When B32 CdLi is calculated with r2SCAN, the V/N is 18.6 Å³ per atom.
We ran r2SCAN+rVV10 on ScHSe (No. 187) and found that its V/N is 13.8 Å³ per atom.
We ran r2SCAN+rVV10 on Cd3BaTe4 (No. 152) and found that its V/N is 36.5 Å³ per atom.
Experimentally, Ga3Pd5 (Pbam) has a volume of 14.35 Å³/atom (diffraction). We ran r2SCAN on Ga3Pd5 (No. 65) and found that its V/N is 14.6 Å³ per atom.
We ran r2SCAN on OsCaO3 (No. 63) and found that its V/N is 11.4 Å³ per atom.
We ran r2SCAN+rVV10 on LiK4CsSb2 (No. 194) and found that its V/N is 41.2 Å³ per atom.
When OsP3 (No. 2) is calculated with r2SCAN, the V/N is 16.0 Å³ per atom.
We ran r2SCAN+rVV10 on Li4Zn5Si3 (Pmm2) and found that its V/N is 14.6 Å³ per atom.
When AgSr2LiSb2 (No. 187) is calculated with r2SCAN+rVV10, the V/N is 27.9 Å³ per atom.
As measured, Lu2O3 (I213) has a volume of 14.02 Å³/atom (diffraction). We ran r2SCAN on Lu2O3 (No. 60) and found that its V/N is 13.2 Å³ per atom.
When TiBaO3 (R3m) is measured, the volume is 12.85 Å³/atom (diffraction). We ran r2SCAN on TiBaO3 (No. 127) and found that its V/N is 13.0 Å³ per atom.
We ran r2SCAN on PdCaSi (No. 198) and found that its V/N is 21.4 Å³ per atom.
When CaBeAsF (P4/nmm) is calculated with r2SCAN, the V/N is 15.5 Å³ per atom.
When LiGeSbTe3 (No. 8) is calculated with r2SCAN+rVV10, the V/N is 27.8 Å³ per atom.
When TiCdCs2Se4 (No. 15) is calculated with r2SCAN, the V/N is 35.2 Å³ per atom.
We ran PBE on Pt2PbTe3 (No. 156) and found that its V/N is 26.7 Å³ per atom.
When Bi6Ni2I3 (No. 44) is calculated with r2SCAN+rVV10, the V/N is 34.7 Å³ per atom.
We ran r2SCAN on Sn2CuCoHf2 (No. 115) and found that its V/N is 18.9 Å³ per atom.
When Ta2Pb2O7 (No. 46) is calculated with HSE06, the V/N is 14.2 Å³ per atom.
When BeWP2 (No. 160) is calculated with r2SCAN, the V/N is 14.8 Å³ per atom.
We ran HSE06+D3 on alpha-In2CdSe4 and found that its V/N is 27.6 Å³ per atom.
We ran HSE06 on ZnBeTe2 (I-42d) and found that its V/N is 25.4 Å³ per atom.
When Pb2TlS2Br (No. 12) is calculated with r2SCAN+rVV10, the V/N is 28.3 Å³ per atom.
When FeLa2LiO6 (No. 148) is calculated with r2SCAN, the V/N is 11.2 Å³ per atom.
We ran r2SCAN+D4 on LaLiOI2 (No. 129) and found that its V/N is 28.1 Å³ per atom.
When Pd2NaSb (No. 225) is calculated with r2SCAN, the V/N is 17.4 Å³ per atom.
When BiAuAs6P8 (No. 62) is calculated with r2SCAN, the V/N is 24.4 Å³ per atom.
When Pb6Sb6S17 (P21212) is measured, the volume is 24.61 Å³/atom (diffraction). When moëloite (Pb6Sb6S17) is calculated with r2SCAN, the V/N is 25.4 Å³ per atom.
We ran r2SCAN+rVV10 on ZnCs4Ge3Cl12 (No. 160) and found that its V/N is 29.4 Å³ per atom.
We ran PBEsol on Cs3PO4 (No. 44) and found that its V/N is 21.8 Å³ per atom.
When FeNi3O4 (No. 12) is calculated with r2SCAN+U, the V/N is 9.4 Å³ per atom.
When AgCs2GeBr2Cl4 (No. 139) is calculated with r2SCAN+rVV10, the V/N is 28.5 Å³ per atom.